Calculated properties

HSE06, corrected for spin-orbit coupling gives Hg7InS6Cl5 (No. 2) a theoretical band gap of 2.59 eV. Measurements on Hg7InS6Cl5 (triclinic) find a band gap of 2.54 eV.
hybrid DFT (HSE06) gives rock-salt AgBr (Fm-3m) (on the r2SCAN structure) a theoretical band gap of 2.02 eV. Measurements on AgBr (Fm-3m) find a band gap of 2.68 eV (0 K, indirect).
hybrid DFT (HSE06) gives lithium nitrate (No. 167) a theoretical band gap of 5.24 eV.
r2SCAN0 predicts that GdScS3 (Pnma) (on the r2SCAN structure) has a theoretical band gap of 3.74 eV. Experimentally, it has a band gap of 2.1 eV (optical band gap).